Computed values

DFT (LDA) gives Li₂AgSn (F4̄3m, no. 216) a V/N of 16 Å³ per atom. Experimentally, it has a volume of 17.58 Å³/atom (diffraction).
DFT-PBE predicts that TiNbAlC (P6̄m2, no. 187) has a formation enthalpy of -0.7 eV/atom.
DFT-PBE predicts that Au (I4/mmm, no. 139) has an in-plane ρλ product of 8.696 10⁻¹⁶ Ω m² and a c-axis resistivity–mean free path product of 8.761 10⁻¹⁶ Ω m².
DFT-PBEsol predicts that rock-salt NaCl (Fm3̄m, no. 225) has a Poisson's ratio (Voigt–Reuss–Hill average) of 0.254, a v_L (polycrystal) of 4.575 km/s, a transverse acoustic velocity v_T in polycrystalline form of 2.626 km/s and a θ_D from elastic constants of 310.0 K. As measured, NaCl (Fm-3m) has a Poisson's ratio of 0.25 (rock salt), a longitudinal speed of sound of 4.5 km/s (halite, isotropic polycrystalline average), a transverse speed of sound of 2.59 km/s (halite) and a Debye temperature of 278 K (NaCl type, diffraction, from X-ray Debye-Waller factors).
hybrid DFT (HSE06) gives AlBNAs (R3m, no. 160) a computed lowest direct bandgap of 1.503 eV.
revPBE predicts that CsCl-type RhY has a polarization-averaged intraband plasma energy of 4.404 eV and a directionally averaged resistivity–mean free path product of 14.38 10⁻¹⁶ Ω m².
DFT-PBEsol predicts that Cs₂SnBr₂Cl₄ (I4/mmm, no. 139) has a θ_D from elastic constants of 130.9 K.
BLYP predicts that NaCl-type YSb has a DOS near E_F (about ±0.2 eV) of 0.128 states/eV per atom, a polarization-averaged intraband plasma energy of 2.033 eV and a directionally averaged resistivity–mean free path product of 75.99 10⁻¹⁶ Ω m².